{"formula": "monoclinic O5SbTa", "sg": "No. 6", "xc": "PET-OMat-S (machine-learned potential)", "VRH shear modulus G [GPa]": 65.05, "VRH-averaged elastic modulus E [GPa]": 173.9, "Poisson's ratio (Voigt–Reuss–Hill average)": 0.337, "longitudinal sound speed in the polycrystalline material [km s⁻¹]": 6.412, "S-wave velocity of the polycrystalline material [km s⁻¹]": 3.182, "Debye temperature from elastic constants [K]": 439.8}
{"formula": "monoclinic GaN7Sc6", "sg": "No. 12", "xc": "SevenNet-0 (machine-learned potential)", "VRH shear modulus G [GPa]": 108.4, "VRH-averaged elastic modulus E [GPa]": 275.5}
{"formula": "t-Te", "xc": "PBE+D4", "VRH shear modulus G [GPa]": 24.55, "VRH-averaged elastic modulus E [GPa]": 60.72, "second-order elastic constant C11 [GPa]": 58.71, "second-order elastic constant C12 [GPa]": 13.70, "second-order elastic constant C13 [GPa]": 34.38, "second-order elastic constant C33 [GPa]": 85.04, "observed": "shear modulus = 16.7 GPa (polycrystal, 298 K), Young's modulus = 41 GPa, C11 = 34.4 GPa (single crystal), C12 = 9 GPa (single crystal, 293 K, ultrasonic), C13 = 24.9 GPa (single crystal), C33 = 72 GPa"}
{"formula": "rhombohedral N2SrZr", "sg": "No. 166", "xc": "PBEsol", "VRH shear modulus G [GPa]": 116.8, "VRH-averaged elastic modulus E [GPa]": 282.9, "second-order elastic constant C11 [GPa]": 325.0, "second-order elastic constant C12 [GPa]": 82.80, "second-order elastic constant C13 [GPa]": 76.48}
{"formula": "hexagonal HfMoS4", "sg": "No. 187", "xc": "rev-vdW-DF2", "VRH shear modulus G [GPa]": 26.81, "VRH-averaged elastic modulus E [GPa]": 69.37, "second-order elastic constant C11 [GPa]": 180.0, "second-order elastic constant C12 [GPa]": 70.83, "second-order elastic constant C13 [GPa]": 12.08, "second-order elastic constant C33 [GPa]": 57.76}
{"formula": "monoclinic GeO6Ti2", "sg": "No. 5", "xc": "MACE-MPA-0 (machine-learned potential)", "VRH shear modulus G [GPa]": 17.02, "VRH-averaged elastic modulus E [GPa]": 39.46, "Poisson's ratio (Voigt–Reuss–Hill average)": 0.160, "longitudinal sound speed in the polycrystalline material [km s⁻¹]": 3.957, "S-wave velocity of the polycrystalline material [km s⁻¹]": 2.518, "Debye temperature from elastic constants [K]": 313.5}
{"formula": "SnPbSSe", "sg": "R3m", "xc": "MACE-MPA-0 (machine-learned potential)", "VRH shear modulus G [GPa]": 19.19, "VRH-averaged elastic modulus E [GPa]": 50.39, "second-order elastic constant C11 [GPa]": 71.49, "second-order elastic constant C12 [GPa]": 29.09, "second-order elastic constant C13 [GPa]": 36.42, "second-order elastic constant C33 [GPa]": 57.87}
{"formula": "VTiCN", "sg": "P4/mmm", "xc": "SevenNet-0 (machine-learned potential)", "VRH shear modulus G [GPa]": 97.93, "VRH-averaged elastic modulus E [GPa]": 262.2, "second-order elastic constant C11 [GPa]": 366.4, "second-order elastic constant C12 [GPa]": 224.0, "second-order elastic constant C13 [GPa]": 185.9, "second-order elastic constant C33 [GPa]": 538.2}
{"formula": "trigonal Cl3I3InSb", "sg": "No. 143", "xc": "PBE+D3(BJ)", "VRH shear modulus G [GPa]": 5.95, "VRH-averaged elastic modulus E [GPa]": 15.20, "second-order elastic constant C11 [GPa]": 30.57, "second-order elastic constant C12 [GPa]": 10.13, "second-order elastic constant C13 [GPa]": 3.52}
{"formula": "monoclinic N2OSiTi", "sg": "No. 9", "xc": "MACE-MPA-0+D3(BJ) (machine-learned potential)", "remark": "doubtful: it relaxed to a cell whose proportions differ from the given one's by over 8%", "VRH shear modulus G [GPa]": 51.21, "VRH-averaged elastic modulus E [GPa]": 132.3, "Poisson's ratio (Voigt–Reuss–Hill average)": 0.292, "longitudinal sound speed in the polycrystalline material [km s⁻¹]": 7.650, "S-wave velocity of the polycrystalline material [km s⁻¹]": 4.147, "Debye temperature from elastic constants [K]": 580.3}
{"formula": "trigonal ordered In0.25Ga0.75Se0.75S0.25", "sg": "No. 156", "xc": "PET-OMAD-S+D3(BJ) (machine-learned potential)", "VRH shear modulus G [GPa]": 21.64, "VRH-averaged elastic modulus E [GPa]": 54.69, "second-order elastic constant C11 [GPa]": 90.66, "second-order elastic constant C12 [GPa]": 31.20, "second-order elastic constant C13 [GPa]": 16.29, "second-order elastic constant C33 [GPa]": 54.17}
{"formula": "4H-Ge", "sg": "P63/mmc", "xc": "GFN1-xTB (tight binding)", "VRH shear modulus G [GPa]": 30.20, "VRH-averaged elastic modulus E [GPa]": 79.16, "second-order elastic constant C11 [GPa]": 112.0, "second-order elastic constant C12 [GPa]": 54.98, "second-order elastic constant C13 [GPa]": 42.78, "second-order elastic constant C33 [GPa]": 121.8, "observed": "Ge (Fd-3m): shear modulus = 54.5 GPa (isotropic aggregate from single-crystal elastic constants), Young's modulus = 138 GPa"}
{"formula": "rhombohedral CuO6Pb2Zn", "sg": "No. 146", "xc": "MACE-MPA-0 (machine-learned potential)", "VRH shear modulus G [GPa]": 32.33, "VRH-averaged elastic modulus E [GPa]": 89.20, "second-order elastic constant C11 [GPa]": 211.7, "second-order elastic constant C12 [GPa]": 133.3, "second-order elastic constant C13 [GPa]": 83.43, "second-order elastic constant C33 [GPa]": 138.7}
{"formula": "ScF3", "sg": "Pm-3m", "xc": "PBEsol", "VRH shear modulus G [GPa]": 42.62, "VRH-averaged elastic modulus E [GPa]": 111.6, "second-order elastic constant C11 [GPa]": 255.1, "second-order elastic constant C12 [GPa]": 18.89, "second-order elastic constant C44 [GPa]": 17.98}
{"formula": "L12 Ag3Au", "sg": "No. 221", "case": "lattice fixed to that of MgAg3", "xc": "CHGNet 0.3.0 (machine-learned potential)", "VRH shear modulus G [GPa]": 16.84, "VRH-averaged elastic modulus E [GPa]": 47.16, "second-order elastic constant C11 [GPa]": 93.75, "second-order elastic constant C12 [GPa]": 71.41, "second-order elastic constant C44 [GPa]": 22.18, "Poisson's ratio (Voigt–Reuss–Hill average)": 0.400}
{"formula": "monoclinic CuO8SbSe2", "sg": "No. 6", "xc": "MACE-MPA-0 (machine-learned potential)", "VRH shear modulus G [GPa]": 14.63, "VRH-averaged elastic modulus E [GPa]": 37.47, "Poisson's ratio (Voigt–Reuss–Hill average)": 0.281, "longitudinal sound speed in the polycrystalline material [km s⁻¹]": 3.415, "S-wave velocity of the polycrystalline material [km s⁻¹]": 1.886, "Debye temperature from elastic constants [K]": 249.1}
{"formula": "orthorhombic ordered Hf0.5Zr0.25Ti0.25N", "sg": "No. 65", "xc": "PET-OMAD-S (machine-learned potential)", "VRH shear modulus G [GPa]": 144.4, "VRH-averaged elastic modulus E [GPa]": 362.4, "Poisson's ratio (Voigt–Reuss–Hill average)": 0.255, "longitudinal sound speed in the polycrystalline material [km s⁻¹]": 6.482, "S-wave velocity of the polycrystalline material [km s⁻¹]": 3.720, "Debye temperature from elastic constants [K]": 553.5}
{"formula": "trigonal C2SiTi", "sg": "No. 156", "xc": "PET-MAD-S 1.6 (machine-learned potential)", "VRH shear modulus G [GPa]": 107.0, "VRH-averaged elastic modulus E [GPa]": 268.7, "second-order elastic constant C11 [GPa]": 359.9, "second-order elastic constant C12 [GPa]": 103.6, "second-order elastic constant C13 [GPa]": 80.79, "second-order elastic constant C33 [GPa]": 398.6}
{"formula": "trigonal In3P2Sb", "sg": "No. 156", "xc": "revPBE+D3(BJ)", "remark": "doubtful", "VRH shear modulus G [GPa]": 21.99, "VRH-averaged elastic modulus E [GPa]": 58.34, "second-order elastic constant C11 [GPa]": 88.00, "second-order elastic constant C12 [GPa]": 45.81, "second-order elastic constant C13 [GPa]": 33.01, "second-order elastic constant C33 [GPa]": 103.9}
{"formula": "PbPt2S2Te", "sg": "P-4m2", "xc": "PET-OMAD-S (machine-learned potential)", "VRH shear modulus G [GPa]": 10.67, "VRH-averaged elastic modulus E [GPa]": 29.93, "second-order elastic constant C11 [GPa]": 84.44, "second-order elastic constant C12 [GPa]": 19.38, "second-order elastic constant C13 [GPa]": 42.88, "second-order elastic constant C33 [GPa]": 93.18}
{"formula": "cubic AuMn", "sg": "No. 221", "xc": "PET-OMat-S (machine-learned potential)", "remark": "not the ground state", "VRH shear modulus G [GPa]": 27.67, "VRH-averaged elastic modulus E [GPa]": 76.27, "second-order elastic constant C11 [GPa]": 113.0, "second-order elastic constant C12 [GPa]": 100.2, "second-order elastic constant C44 [GPa]": 64.69, "Poisson's ratio (Voigt–Reuss–Hill average)": 0.378}
{"formula": "monoclinic Ga5In2P2Sb5", "sg": "No. 8", "xc": "PET-OMAD-S (machine-learned potential)", "VRH shear modulus G [GPa]": 26.16, "VRH-averaged elastic modulus E [GPa]": 66.94}
{"formula": "orthorhombic CN4Ta2Zr3", "sg": "No. 38", "xc": "PET-OMat-S (machine-learned potential)", "VRH shear modulus G [GPa]": 131.9, "VRH-averaged elastic modulus E [GPa]": 336.3, "Poisson's ratio (Voigt–Reuss–Hill average)": 0.274, "longitudinal sound speed in the polycrystalline material [km s⁻¹]": 6.591, "S-wave velocity of the polycrystalline material [km s⁻¹]": 3.675, "Debye temperature from elastic constants [K]": 532.7}
{"formula": "rhombohedral ordered AlP0.5As0.5", "sg": "No. 160", "xc": "GFN1-xTB (tight binding)", "VRH shear modulus G [GPa]": 33.59, "VRH-averaged elastic modulus E [GPa]": 86.65, "second-order elastic constant C11 [GPa]": 122.1, "second-order elastic constant C12 [GPa]": 47.34, "second-order elastic constant C13 [GPa]": 38.04, "second-order elastic constant C33 [GPa]": 127.5}